DFT results

HfPd3Ga2 [P-3m1] by DFT-PBEsol → density of states N(E) averaged over approximately E$_{F}$ ± 0.4 eV 0.455 states/eV per atom
IrAsTe [P21/c], (100) surface, 12.4 Å film by HISS+SOC → theoretical electronic band gap 1.15 eV
CdI2-type SnSe$_{2}$ by HSE06+D3(BJ) → theoretical maximum bandgap in the neighbourhood of the Fermi energy 1.322 eV, theoretical energy separation between the highest filled and lowest empty states 1.322 eV [experiment: band gap = 1.02 eV]
Co1 Hf1 Sc1 Zn1 [P4mm] by DFT-PBEsol → bulk modulus B$_{0}$ 116 GPa
Al1 In2 N8 Sc5 [C222], neutral Vac$_{\mathrm{Sc}}$ defect (site 1 of 4), vs. pure elements, 48 atoms/cell by r²SCAN+rVV10 → E$_{form}$ 9.23 eV
B2 Co1 N2 Ni1 Y2 [P$\bar{4}$m2], neutral Co$_{\mathrm{i}}$ defect, vs. pure elements, 32 atoms/cell by DFT (LDA) (remark: doubtful: it includes the strain energy of another functional's geometry) → E$_{form}$ 4.31 eV
Co1 Ge4 Pt2 [C2/m], (110) slab, slab thickness = 9.5 Å by rev-vdW-DF2 (remark: doubtful: it includes the strain energy of another functional's geometry) → γ$_{surf}$ 1.39 J m⁻²
Al1 Fe1 [Pm$\bar{3}$m] by optB86b-vdW → density of states N(E) averaged over approximately E$_{F}$ ± 0.4 eV 1.190 states/eV per atom, spin polarization around the Fermi energy -54.70 %, maximum atom-resolved spin moment 0.665 μ_B [experiment: ordered moment = 0 μB (for Fe)]
Cl4 Cu2 K1 Li1 [I222], (001) slab, slab thickness = 12.0 Å by MACE-MPA-0+D3(BJ) (machine-learned potential) → γ$_{surf}$ 0.23 J m⁻²
PbCo2F6 [P-31m], neutral Co interstitial, 27-atom cell by N12 → theoretical energy separation between the highest filled and lowest empty states 0.000 eV
Ge1 Nb1 Ta1 [Pnma], (001) slab, slab thickness = 8.4 Å by DFT-PBEsol → density of states N(E) averaged over approximately E$_{F}$ ± 0.2 eV 0.611 states/eV per atom
B2 ThSe, (110) slab, slab thickness = 10.2 Å by HSEsol (remark: doubtful: it includes the strain energy of another functional's geometry) → γ$_{surf}$ 1.23 J m⁻²
As4 B1 Ga3 [P1], neutral Vac$_{\mathrm{Ga}}$ defect (site 3 of 3), 32-atom host supercell by DFT-r2SCAN → average nearest-neighbor outward relaxation at the defect site -0.237 angstrom, largest displacement magnitude among host-lattice atoms 0.333 angstrom
Hf3 N8 Zr5 [R$\bar{3}$m], Cl$_{\mathrm{N}}$ defect (next to 3 Hf and 3 Zr), 1 out of 16 by r²SCAN+SOC → density of states N(E) averaged over approximately E$_{F}$ ± 0.4 eV 0.298 states/eV per atom
MoAl5 [P6322], In substituting for Al (site 2 of 3), 1 in 30 by DFT-r2SCAN → density of states N(E) averaged over approximately E$_{F}$ ± 0.4 eV 0.184 states/eV per atom
Ge1 Mg8 O16 Si3 [Pm] by OFR2 (remark: doubtful: it includes the strain energy of another functional's geometry) → mixing energy relative to Mg$_{2}$SiO$_{4}$ and Mg$_{2}$GeO$_{4}$ in the Pnma structure 2.267 meV/atom
Co2 Ge1 Mn1 [Fm$\bar{3}$m], Ni$_{\mathrm{Ge}}$ defect, 1 out of 8 by DFT-r2SCAN → density of states N(E) averaged over approximately E$_{F}$ ± 0.4 eV 0.440 states/eV per atom, spin polarization around the Fermi energy 35.49 %, total spin moment m$_{s}$ of the cell 42 μ_B, maximum atom-resolved spin moment 3.232 μ_B
C4 Mo1 Ta4 V1 [P$\bar{1}$], Zr$_{\mathrm{Ta}}$ defect (site 2 of 2), 1 out of 12 by r²SCAN+SOC → density of states N(E) averaged over approximately E$_{F}$ ± 0.4 eV 0.522 states/eV per atom
Ta3 W5 [Im$\bar{3}$m] by DFT-PBEsol → highest phonon frequency at q = 0 for the cell used in the calculation 211.5 cm^-1, mixing energy relative to W and Ta in the Im$\bar{3}$m structure -103.9 meV/atom, ν$_{VRH}$ 0.326, longitudinal sound velocity v$_{l}$ (polycrystalline) 4.779 km/s, transverse wave speed c$_{T}$ in a polycrystalline solid 2.428 km/s, Debye temperature from elastic wave velocities 319.8 K
Ga1 Mo1 Ta2 [P4/mmm], Sn$_{\mathrm{Ga}}$ defect, 1 out of 8 by WC → density of states N(E) averaged over approximately E$_{F}$ ± 0.4 eV 0.604 states/eV per atom
B1 Ca1 Ru1 [P4/nmm] by DFT-HSE06 → density of states N(E) averaged over approximately E$_{F}$ ± 0.4 eV 0.430 states/eV per atom
Ba2 Se1 Te1 [Pmmn], (100) slab, slab thickness = 11.9 Å by DFT-HSE06 → electron affinity 2.17 eV
Mo15 Sb10 Si2 [Cm], near configuration by DFT-HSE06 → density of states N(E) averaged over approximately E$_{F}$ ± 0.4 eV 0.387 states/eV per atom
D022 NbAl$_{3}$ [I4/mmm], Sb$_{\mathrm{Al}}$ defect (site 1 of 2), 1 out of 27 by DFT-r2SCAN → substitution energy E$_{sub}$ 2.27 eV
Co3 La2 Ru1 [P6$_{3}$/mmc], Ir$_{\mathrm{Ru}}$ defect, 1 out of 6 by r²SCAN+SOC → substitution energy E$_{sub}$ -0.99 eV
S1 Sb2 Se2 [R3m], Br$_{\mathrm{S}}$ defect, 1 out of 7 by r²SCAN+D3(BJ) (remark: doubtful) → c lattice constant 28.93 angstrom, mean dopant–neighbour distance over the 3 closest atoms 3.133 angstrom, volumetric strain based on volume per atom 5.009 %
Mo2GaC [R3m], (11-20) surface, 6.0 Å film by DFT-PBEsol → WF 4.00 eV
Ga5 In2 P3 Sb4 [Cm], O$_{\mathrm{P}}$ defect (next to 4 In), 1 out of 9 by DFT-PBEsol (remark: doubtful) → total spin moment m$_{s}$ of the cell 0.241 μ_B, maximum atom-resolved spin moment 0.018 μ_B
Ni6GeTe2 [I4mm], P substituting for Te (8-fold site), 1 in 8 by EV93 → density of states N(E) averaged over approximately E$_{F}$ ± 0.4 eV 0.622 states/eV per atom
Ag1 Au2 Mg4 Rh1 [R$\bar{3}$m], (11$\bar{2}$0) slab, slab thickness = 11.3 Å by DFT (LDA) (remark: doubtful: it includes the strain energy of another functional's geometry) → γ$_{surf}$ 1.38 J m⁻²
Zr2Sn [P63/mmc], Mo substituting for Zr (11-fold site), 1 in 24 by BEEF-vdW → density of states N(E) averaged over approximately E$_{F}$ ± 0.4 eV 0.754 states/eV per atom
Ga1 N1 S1 Zn1 [Pmc2$_{1}$] by SevenNet-l3i5 (machine-learned potential) → shear modulus (VRH average) 45.23 GPa, Young's modulus (Voigt–Reuss–Hill average) 118.2 GPa, ν$_{VRH}$ 0.306, longitudinal sound velocity v$_{l}$ (polycrystalline) 5.777 km/s, transverse wave speed c$_{T}$ in a polycrystalline solid 3.054 km/s, Debye temperature from elastic wave velocities 407.6 K